DFT results

Ge2As2S6ClF in P-1, no. 2 by HSE06+D3 -> calculated band gap 2.88 eV
chalcopyrite CuGaSe2, (1 1 0) facet by r²SCAN+rVV10 -> ionization energy 5.30 eV
Al8C3N4 in R-3m, no. 166 by r²SCAN -> volume 11.0 Å³/atom; vs observed: volume 10.93 Å³/atom (diffraction)
Cs2(SH)(SeH) in P42/m, no. 84, (2 0 1) facet by r²SCAN+rVV10 -> surface energy 0.31 J/m2
CsAlAs2S5 in P1, no. 1 by HSE06 -> calculated least direct gap 3.22 eV, calculated band gap with spin-orbit coupling 2.81 eV
MoS4 in I4/mcm, no. 140 by r²SCAN+rVV10 -> volume 21.4 Å³/atom
Al2BiSb in I-42d, no. 122 by DD-RSH-CAM with spin-orbit coupling -> calculated excess of the least direct gap over the band gap by DD-RSH-CAM 0.00 eV
spinel NiRh2S4 by r²SCAN (remark: the magnetic order is undecided) -> largest atomic moment 0.62 μB, magnetisation 0.00 T, size of the spin polarisation at Fermi level 0.00 %, lead of parallel spins over the best other order -7 meV per magnetic atom
La3SbN in Pm-3m, no. 221 by r²SCAN -> energy above competing phases 44 meV/atom, states at Fermi level 0.77 per eV per atom
LiCuZnAl2Se2S3 in C2221, no. 20 by r²SCAN -> energy of formation -1.05 eV/atom
YSc2In3Se6 in P63/mcm, no. 193 by r²SCAN+rVV10 -> bulk modulus 46 GPa
LiCoPt2 in P4/mmm, no. 123 by r²SCAN -> energy of formation -0.32 eV/atom
CrFe2Co4Pt9 in P4/mmm, (114) surface by RPBE -> adsorption energy of H by RPBE -0.35 eV, adsorption energy of OH by RPBE -0.03 eV, adsorption energy of H less that of OH by RPBE -0.32 eV
Sr2La3Ge3 in P63/mcm, no. 193, (10-12) facet by r²SCAN -> work function 2.95 eV
CoIrGa2 in Fm-3m, no spin by r²SCAN+rVV10 -> energy of formation -0.31 eV/atom
La4Ti26N39 in P1, no. 1 by r²SCAN -> shear modulus 81 GPa, Young's modulus 207 GPa
ZnGaAlGeN4 in P21, no. 4 by r²SCAN -> shear modulus 110 GPa, Young's modulus 278 GPa
LaY2In3O9 in P63, no. 173, (11-20) facet by the study of adsorption in HSE06+D4 (starting from r²SCAN's structures) -> adsorption energy of OH by HSE06+D4 1.42 eV
MnTe2 in Pnnm by r²SCAN (remark: another defect is cheaper) -> energy of the cheapest swap of two unlike atoms 2.64 eV
K6Li3Al3Sb2As4 in Ibam, no. 72 by HSE06 -> calculated band gap 1.99 eV
Cs4PbSnGe2 in I-4, no. 82 by r²SCAN+rVV10 -> bulk modulus 15 GPa
Cs3Ga2AsSe3 in Pnma, no. 62 by r²SCAN+rVV10 -> shear modulus 10 GPa, Young's modulus 27 GPa
LaMgZnTaO6 in P42/n, no. 86 by r²SCAN -> net moment 0.00 μB/atom
Co3RhSn4 in P-62m, no. 189, neutral Vac_Sn center, Sn-rich by r²SCAN -> defect formation energy 1.75 eV